Formula; Space group; Case; Theory; Remark; Result; expt.
CsCl-type PdCa; Pm-3m; -; optB86b-vdW; -; Debye temperature ΘD from the average sound velocity 238.3 K; -
PdS; P63/mmc; on the lattice of NiS; GGA-PBEsol; without LO-TO splitting; highest phonon wavenumber at q = 0 (without LO–TO splitting) 360 cm-1; unstrained PdS (tetragonal PdS, P42/m): highest zone-centre phonon = 400.1 cm⁻¹ (ceramic, 10 K, Raman scattering)
beta-cristobalite silicon(IV) oxide; I-42d, No. 122; -; GGA-PBEsol; doubtful; "directionally averaged linear coefficient of thermal expansion (CTE) at 300 K 11.52 10⁻⁶/K; in-plane (⊥ c) coefficient of linear thermal expansion at 300 K 17.81 10⁻⁶/K; linear thermal expansion coefficient parallel to the c axis at 300 K -1.055 10⁻⁶/K"; "SiO2 (amorphous, fused quartz fiber): linear thermal expansion coefficient = 0.5 10⁻⁶/K; SiO2 (low quartz, P3121): linear thermal expansion coefficient = 14 10⁻⁶/K (along c, 273 to 833 K); SiO2 (α-quartz, P3121): linear thermal expansion coefficient = 13.2 10⁻⁶/K (single crystal, in the basal plane)"
zincite (zinc monoxide); -; -1% (0001) biaxial strain; HSE; -; computed Eg (direct) 2.507 eV; unstrained ZnO (P63mc): band gap = 3.35 eV (300 K)
cubic strontium difluoride; -; -; GGA-PBEsol; -; electron effective mass m* 0.51 m_0; -
TiNbMoRu; F-43m, No. 216; -; SevenNet-0 (machine-learned potential); -; formation energy -0.43 eV atom⁻¹; -
NiAs-type IrSn; P63/mmc, No. 194; -1.6% (0001) biaxial strain; r²SCAN; -; cell volume per atom 19.0 A^3/atom; unstrained IrSn (P63/mmc): volume = 19.05 Å³/atom (diffraction)
zinc blende indium monophosphide; F-43m, No. 216; -1.2% uniaxial deformation along [111]; GGA-PBEsol; -; "unit cell dimension a 5.869 Å; volumetric mass density 4.791 g/cm³; average nearest-neighbour interatomic distance 2.534 Å; smallest first-neighbour distance of indium 2.534 Å; maximum first-shell bond length around indium 2.544 Å; average lateral strain 0.284 %"; "unstrained InP (F-43m): density = 4.79 g/cm³ (300 K); unstrained InP (cubic, F-43m): a = 5.86 Å"
half-Heusler titanium cobalt antimonide; F-43m, No. 216; -; GGA-PBEsol; -; "unit cell dimension a 5.817 Å; volumetric mass density 7.711 g/cm³; average nearest-neighbour interatomic distance 2.519 Å; smallest first-neighbour distance of cobalt 2.519 Å; maximum first-shell bond length around cobalt 2.519 Å"; a = 5.883 Å (C1b half-Heusler, X-ray powder diffraction)
potassium lanthanum sulfide (KLaS2); R-3m, No. 166; -; GGA-PBEsol; -; "unit cell dimension a 4.242 Å; unit cell dimension c 21.70 Å; volumetric mass density 3.568 g/cm³; average nearest-neighbour interatomic distance 2.966 Å; K–neighbour distance averaged over the 6 closest atoms 3.228 Å"; a = 4.265, c = 21.929 Å (300 K, diffraction)
GaAl2N3; I4/mmm, No. 139; -2.25% (100) biaxial strain; GGA-PBE; doubtful; direction-averaged hole mass mh (harmonic mean) 0.569 m_0; -
MgGeN2; P3m1; +1.5% biaxial strain in the (0001) plane; GGA-PBEsol; -; Debye temperature ΘD from the average sound velocity 580.7 K; -
β-carborundum; -; +0.8% uniaxial deformation along [110]; HSE06@PBE; -; computed bandgap 2.20 eV; unstrained SiC (β, sphalerite, F-43m): band gap = 2.3 eV (298 K)
Pb4SeS3; Pm-3m; -; DFT-LDA; -; "transverse wave speed cT in a polycrystalline solid 2.032 km s⁻¹; Debye temperature ΘD from the average sound velocity 228.7 K"; -
MgZnO2; P-4m2, No. 115; +1.6% biaxial strain parallel to (100), zero out-of-plane strain; GGA-PBE; -; "direction-averaged hole mass mh (harmonic mean) 0.784 m_0; strain energy per atom 4.955 meV/atom; half-trace of the in-plane stress tensor (compression negative) 4.250 GPa"; -
Ru2IrNi; P-6m2, No. 187; -; PET-OMAD-S (machine-learned potential); -; "modulus of rigidity (Hill average) 146.3 GPa; Young's modulus (Voigt–Reuss–Hill average) 377.9 GPa; second-order elastic constant C11 538.9 GPa; second-order elastic constant C12 197.3 GPa; second-order elastic constant C13 182.6 GPa; second-order elastic constant C33 521.7 GPa"; -